cubic BaFeO3 (Pm-3m), at 1.5 GPa by OFR2 -> volume 11.7 Å3/atom [lab value: BaFeO3 (R3m) at ambient pressure: volume 13.08 Å³/atom (293 K, diffraction)]
MoRu3 (P63/mmc) by r²SCAN (remark: without LO-TO splitting) -> top zone-centre optical mode 238 cm-1
half-Heusler VCoSn by PBEsol -> modulus of rigidity (Hill average) 60.52 GPa, E_Hill 161.8 GPa, elastic stiffness coefficient c11 283.6 GPa, elastic stiffness coefficient c12 106.7 GPa, elastic stiffness coefficient c44 46.74 GPa
cobalt zirconium hexafluoride (R-3) by PBEsol+U -> net magnetization 0.38 μB/atom
Ti3WN2 (Imma) by r2SCAN+SOC -> formation energy from the elements -1.14 eV atom⁻¹
SrAu4Ag (F-43m) by PET-MAD-S 1.6 (machine-learned potential) -> volume 20.8 Å3/atom
LiHgBr3 (C2/m) by DD-r2SCANH -> calculated band gap Eg 4.06 eV
MgRh5 (R32), (0001) in-plane biaxial strain of -1.2% by r²SCAN -> calculated band gap Eg 0.00 eV
SnSi3S4Te4 (P1) by rVV10 -> formation energy from the elements -0.31 eV atom⁻¹
LiScCl4 (P2/m) by optB88-vdW (remark: doubtful) -> electron effective mass 1.53 m₀
HfZr2SiO8 (I-42m), pressure: 15 GPa by PBEsol -> frequency of the lowest Γ-point optical mode (negative values denote imaginary frequencies) 137.0 cm-1, direction-averaged optical dielectric constant 4.924, long-wavelength index of refraction (isotropic average) 2.219, birefringence (ne − no) -0.071
Nb8Au (I4/mmm) by GFN1-xTB (tight binding) -> frequency of the lowest Γ-point optical mode (negative values denote imaginary frequencies) 45.59 cm-1
V3SnN (Pm-3m) by PBEsol -> formation energy from the elements -0.63 eV atom⁻¹
barium metaniobate (C2/m) by MGGAC (remark: doubtful) -> hole conductivity effective mass (directional harmonic mean) 1.472 m₀
PdZn2 (P-3m1) by LDA -> average DOS within approximately ±0.2 eV of the Fermi level 0.336 states/eV per atom, Fermi velocity averaged over the Fermi surface 8.678 10⁵ m/s
GaAl3As4 (Pmm2) by WC -> formation energy from the elements -0.41 eV atom⁻¹
HfTaNbCu (F-43m) by HSE06 -> frequency of the lowest Γ-point optical mode (negative values denote imaginary frequencies) 133.6 cm-1
InGeSb (Cm), cell parameters taken from InGeBi by LDA -> average DOS within approximately ±0.2 eV of the Fermi level 0.541 states/eV per atom, Fermi velocity averaged over the Fermi surface 9.340 10⁵ m/s
Fe2Pd4CuPt (Cmmm), pressure: 4 GPa by r²SCAN -> length of lattice vector a 5.452 Å, b lattice parameter 7.377 Å, lattice constant c 5.479 Å, theoretical density 12.00 g/cm³, avg. NN distance rNN 2.664 Å, shortest Pt nearest-neighbour distance 2.686 Å
YZrPtPd (F-43m) by vdW-DF2 -> average DOS within approximately ±0.2 eV of the Fermi level 0.925 states/eV per atom, Fermi velocity averaged over the Fermi surface 3.829 10⁵ m/s
cubic perovskite strontium ferrate(IV) (Pm-3m) by HSE06 -> net magnetization 0.80 μB/atom [lab value: saturation moment per atom 0.7 μB (in a saturating field, 4 K, pulsed-field magnetization along [111])]
LuIn2Al (P4/mmm) by HSE06 -> average DOS within approximately ±0.2 eV of the Fermi level 0.482 states/eV per atom, modulus of rigidity (Hill average) 35.34 GPa, E_Hill 89.55 GPa, elastic stiffness coefficient c11 116.5 GPa, elastic stiffness coefficient c12 37.68 GPa, elastic stiffness coefficient c13 40.29 GPa
Mg2In2Se5 (P-3m1) by HSE06+D3(BJ) -> calculated lowest direct band-gap energy E_dir 1.516 eV
Ba2Pt2SnSbGe4 (Amm2) by WC (remark: doubtful: it includes the strain energy of another functional's geometry) -> formation energy from the elements -0.69 eV atom⁻¹